Simulation summary

Fe5Co2MnNi2 (P4/mmm) (-3% uniaxial strain along [100]) was studied in CHGNet 0.3.0 (machine-learned potential), where its V/N equals 11.3 Å3/atom. Within PBE, AuGaO2 (P63/mmc) is found to have a V/N of 12.5 Å3/atom. Within PET-OMat-S (machine-learned potential), VNbC2 (P-6) is found to have a V/N of 11.1 Å3/atom. Al6PAs3Sb2 (P3m1) (at 4 GPa) was studied in PET-OMat-S (machine-learned potential), where its V/N equals 23.8 Å3/atom. Within MACE-MPA-0 (machine-learned potential), W2MoN3 (Amm2) (+1% biaxial strain in the (001) plane) is found to have a V/N of 10.0 Å3/atom. GeSi2O6 (C2) (+1.2% uniaxial strain along [100]) was studied in rigid-ion Morse (force field), where its V/N equals 13.9 Å3/atom. GeSi3 (P2/m) was studied in r²SCAN, where its V/N equals 20.7 Å3/atom. MoWO6 (P4/mmm) was studied in r²SCAN, where its V/N equals 13.6 Å3/atom. Within PBEsol, Al4InN5 (R-3m) is found to have a V/N of 9.1 Å3/atom. Within PBEsol, Be (P63/mmc) is found to have a V/N of 7.9 Å3/atom. As measured, it has a volume of 8.11 Å³/atom (diffraction). Within PBEsol, Mg2Pt3O8 (R-3m) (+3% biaxial strain in the (10-10) plane) is found to have a V/N of 12.2 Å3/atom. Within rSCAN, wurtzite GaN (P63mc) (-0.5% biaxial strain in the (0001) plane) is found to have a V/N of 11.6 Å3/atom. Experiment gives unstrained GaN (P63mc) a volume of 11.52 Å³/atom (diffraction).